{"formula": "tetragonal YRuPdSi2", "sg": "I-4m2", "case": "Zn atom occupying a Si lattice site (ZnSi), 1 of 10 replaced", "xc": "r²SCAN", "a-axis lattice constant [Å]": 4.075, "c-axis lattice parameter [Å]": 10.03, "average of the 5 shortest interatomic distances from the doping site [Å]": 2.501, "ΔV_atom/V_atom [%]": 0.791}
{"formula": "orthorhombic Ga3AlPSb3", "sg": "Pmm2", "case": "Sn atom occupying an Al lattice site (SnAl), 1 of 4 replaced", "xc": "r²SCAN", "a-axis lattice constant [Å]": 4.275, "unit cell dimension b [Å]": 4.255, "c-axis lattice parameter [Å]": 11.92, "average of the 4 shortest interatomic distances from the doping site [Å]": 2.739, "ΔV_atom/V_atom [%]": 1.889}
{"formula": "CsCl-type RuSi", "sg": "Pm-3m", "case": "Pt atom occupying a Si lattice site (PtSi), 1 of 16 replaced", "xc": "r²SCAN", "a-axis lattice constant [Å]": 2.927, "average of the 8 shortest interatomic distances from the doping site [Å]": 2.605, "ΔV_atom/V_atom [%]": 1.412}
{"formula": "orthorhombic ordered GeS0.25Se0.75", "sg": "Cmc21", "xc": "rev-vdW-DF2", "a-axis lattice constant [Å]": 7.694, "unit cell dimension b [Å]": 8.709, "c-axis lattice parameter [Å]": 10.94, "ρ [g/cc]": 5.068, "nearest-neighbor distance averaged over all atoms [Å]": 2.522, "average interlayer distance d [Å]": 5.471}
{"formula": "A15 Cr3Si", "case": "Sb atom occupying a Cr lattice site (SbCr), 1 of 24 replaced", "xc": "r²SCAN", "a-axis lattice constant [Å]": 4.524, "average of the 14 shortest interatomic distances from the doping site [Å]": 2.695, "ΔV_atom/V_atom [%]": 2.993}
{"formula": "rhombohedral Sc2ZnO4", "sg": "R3m", "case": "Al atom occupying a Sc lattice site (AlSc) (4-fold site), 1 of 8 replaced", "xc": "r²SCAN", "a-axis lattice constant [Å]": 6.180, "c-axis lattice parameter [Å]": 14.65, "average of the 4 shortest interatomic distances from the doping site [Å]": 1.833, "ΔV_atom/V_atom [%]": -2.638}
{"formula": "tetragonal Hf4NiSi", "sg": "P4/mcc", "case": "Cu atom occupying a Ni lattice site (CuNi), 1 of 4 replaced", "xc": "r²SCAN", "a-axis lattice constant [Å]": 6.499, "c-axis lattice parameter [Å]": 5.195, "average of the 10 shortest interatomic distances from the doping site [Å]": 2.722, "ΔV_atom/V_atom [%]": 0.341}
{"formula": "monoclinic PtSTe", "sg": "Pm", "case": "Bi atom occupying a Te lattice site (BiTe) (site 1 of 4), 1 of 8 replaced", "xc": "r2SCAN+D3(BJ)", "a-axis lattice constant [Å]": 6.592, "unit cell dimension b [Å]": 3.790, "c-axis lattice parameter [Å]": 10.50, "average of the 3 shortest interatomic distances from the doping site [Å]": 2.734, "ΔV_atom/V_atom [%]": 0.047}
{"formula": "Mo4S2Se5Te", "sg": "Pm", "xc": "r2SCAN+D3(BJ)", "a-axis lattice constant [Å]": 5.703, "unit cell dimension b [Å]": 3.295, "c-axis lattice parameter [Å]": 13.08}
{"formula": "tetragonal RhPtNiAl3", "sg": "P4mm", "case": "Cd atom occupying an Al lattice site (CdAl) (next to 6 Al, 4 Pt and 4 Rh), 1 of 12 replaced", "xc": "r²SCAN", "a-axis lattice constant [Å]": 2.935, "average of the 14 shortest interatomic distances from the doping site [Å]": 2.864, "ΔV_atom/V_atom [%]": 2.125}
{"formula": "monoclinic ordered TlCl0.6Br0.4", "sg": "C2/m", "xc": "HSE", "a-axis lattice constant [Å]": 16.62, "unit cell dimension b [Å]": 4.557, "c-axis lattice parameter [Å]": 11.91, "ρ [g/cc]": 5.876, "nearest-neighbor distance averaged over all atoms [Å]": 3.154, "conventional unit cell angle β [degrees]": 126.2}
{"formula": "stannite Cu2ZnGeS4", "sg": "I-42m", "case": "Ag atom occupying a Zn lattice site (AgZn), 1 of 5 replaced", "xc": "r²SCAN", "a-axis lattice constant [Å]": 5.319, "c-axis lattice parameter [Å]": 10.57, "average of the 4 shortest interatomic distances from the doping site [Å]": 2.500, "ΔV_atom/V_atom [%]": 0.936}
{"formula": "monoclinic ordered PbSe0.25Te0.75", "sg": "C2/m", "xc": "r²SCAN", "a-axis lattice constant [Å]": 7.894, "unit cell dimension b [Å]": 4.558, "c-axis lattice parameter [Å]": 29.86}
{"formula": "rhombohedral K2TlSbCl6", "sg": "R3", "xc": "GGA-PBEsol", "a-axis lattice constant [Å]": 7.624, "c-axis lattice parameter [Å]": 19.54}
{"formula": "monoclinic Cs2PdBi2", "sg": "C2/c", "case": "K atom occupying a Cs lattice site (KCs) (18-fold site), 1 of 12 replaced", "xc": "r²SCAN", "a-axis lattice constant [Å]": 7.666, "unit cell dimension b [Å]": 15.48, "c-axis lattice parameter [Å]": 6.980, "average of the 18 shortest interatomic distances from the doping site [Å]": 4.409, "ΔV_atom/V_atom [%]": -0.847}
{"formula": "cubic Nb3Sn", "case": "Co atom occupying a Sn lattice site (CoSn), 1 of 8 replaced", "xc": "r²SCAN", "a-axis lattice constant [Å]": 5.274, "average of the 12 shortest interatomic distances from the doping site [Å]": 2.866, "ΔV_atom/V_atom [%]": -1.707}
{"formula": "D019 Ti3Sn", "sg": "P63/mmc", "xc": "r²SCAN", "a-axis lattice constant [Å]": 5.891, "c-axis lattice parameter [Å]": 4.746, "experiment": "a = 5.93, c = 4.77 Å (DO19)"}
{"formula": "Hf3Co3Ga", "sg": "Cmcm", "case": "Sn substituting for Ga, 1 in 6", "xc": "r²SCAN", "a-axis lattice constant [Å]": 3.977, "unit cell dimension b [Å]": 9.108, "c-axis lattice parameter [Å]": 12.07, "average of the 4 shortest interatomic distances from the doping site [Å]": 2.515, "ΔV_atom/V_atom [%]": 1.027}
{"formula": "orthorhombic I", "sg": "Cmcm", "case": "Se on a lattice site (SeI) (site 2 of 2), 1 of 32 replaced", "xc": "r2SCAN+D3(BJ)", "a-axis lattice constant [Å]": 7.221, "unit cell dimension b [Å]": 5.101, "c-axis lattice parameter [Å]": 9.289, "average of the 2 shortest interatomic distances from the doping site [Å]": 2.562, "ΔV_atom/V_atom [%]": -0.155}
{"formula": "cubic BaSnO3", "sg": "Pm-3m", "case": "Hf atom occupying a Sn lattice site (HfSn), 1 of 8 replaced", "xc": "r²SCAN", "a-axis lattice constant [Å]": 4.137, "average of the 6 shortest interatomic distances from the doping site [Å]": 2.079, "ΔV_atom/V_atom [%]": 0.406}
{"formula": "Ca2AuCuP2", "sg": "P-6m2", "case": "Hg substituting for Au, 1 in 4", "xc": "GGA-PBEsol", "a-axis lattice constant [Å]": 4.121, "c-axis lattice parameter [Å]": 7.934, "average of the 3 shortest interatomic distances from the doping site [Å]": 2.436, "ΔV_atom/V_atom [%]": 1.391}
{"formula": "monoclinic TaPt3Ni", "sg": "C2/c", "xc": "r²SCAN", "a-axis lattice constant [Å]": 4.754, "unit cell dimension b [Å]": 13.92, "c-axis lattice parameter [Å]": 4.715, "ρ [g/cc]": 18.61, "nearest-neighbor distance averaged over all atoms [Å]": 2.706, "conventional unit cell angle β [degrees]": 109.3}
{"formula": "W2TiSiC4", "sg": "P3m1", "case": "Ge substituting for C (next to 4 W), 1 in 16", "xc": "r²SCAN", "a-axis lattice constant [Å]": 3.237, "c-axis lattice parameter [Å]": 11.18, "average of the 4 shortest interatomic distances from the doping site [Å]": 2.491, "ΔV_atom/V_atom [%]": 3.636}
{"formula": "trigonal InGa7Te4S4", "sg": "P3m1", "case": "I atom occupying a Te lattice site (ITe) (site 2 of 4), 1 of 12 replaced", "xc": "r2SCAN+D3(BJ)", "a-axis lattice constant [Å]": 3.864, "c-axis lattice parameter [Å]": 32.70, "average of the 3 shortest interatomic distances from the doping site [Å]": 2.775, "ΔV_atom/V_atom [%]": -0.152}
{"formula": "monoclinic ordered Mg0.25Cd0.75Te", "sg": "Pm", "xc": "r²SCAN", "a-axis lattice constant [Å]": 7.562, "unit cell dimension b [Å]": 4.620, "c-axis lattice parameter [Å]": 7.992}
{"formula": "tetragonal La2Ni2In", "sg": "P4/mbm", "xc": "r²SCAN", "a-axis lattice constant [Å]": 7.627, "c-axis lattice parameter [Å]": 3.868, "ρ [g/cc]": 7.528, "nearest-neighbor distance averaged over all atoms [Å]": 2.799, "shortest interatomic contact [Å]": 2.534, "experiment": "a = 7.645, c = 3.891 Å (tetragonal Mo2FeB2 type, single crystal, powder XRD)"}
{"formula": "tetragonal CaRh2GaSi", "sg": "P4/nmm", "case": "Zn atom occupying a Ga lattice site (ZnGa), 1 of 6 replaced", "xc": "r²SCAN", "a-axis lattice constant [Å]": 4.130, "c-axis lattice parameter [Å]": 10.02, "average of the 4 shortest interatomic distances from the doping site [Å]": 2.543, "ΔV_atom/V_atom [%]": -0.146}
{"formula": "WC-type WN", "case": "Co atom occupying a W lattice site (CoW), 1 of 18 replaced", "xc": "r²SCAN", "a-axis lattice constant [Å]": 2.846, "c-axis lattice parameter [Å]": 2.888, "average of the 6 shortest interatomic distances from the doping site [Å]": 2.256, "ΔV_atom/V_atom [%]": -0.515}
{"formula": "trigonal SnSi3C2Ge2", "sg": "P3m1", "xc": "GGA-PBEsol", "a-axis lattice constant [Å]": 3.594, "c-axis lattice parameter [Å]": 12.05}
{"formula": "monoclinic BaSrPtO3", "sg": "C2/m", "case": "P atom occupying an O lattice site (PO) (site 2 of 3), 1 of 18 replaced", "xc": "r²SCAN", "a-axis lattice constant [Å]": 13.83, "unit cell dimension b [Å]": 4.019, "c-axis lattice parameter [Å]": 7.692, "mean dopant–nearest-neighbour distance [Å]": 2.220, "ΔV_atom/V_atom [%]": 3.688}
{"formula": "La2Ag3Zn4In", "sg": "P-4m2", "xc": "r²SCAN", "a-axis lattice constant [Å]": 4.393, "c-axis lattice parameter [Å]": 11.10}
{"formula": "rhombohedral NaRuBi2O6", "sg": "R3", "case": "N atom occupying an O lattice site (NO) (3-fold site), 1 of 18 replaced", "xc": "r²SCAN", "a-axis lattice constant [Å]": 5.656, "c-axis lattice parameter [Å]": 14.64, "mean dopant–nearest-neighbour distance [Å]": 1.714, "ΔV_atom/V_atom [%]": 0.752}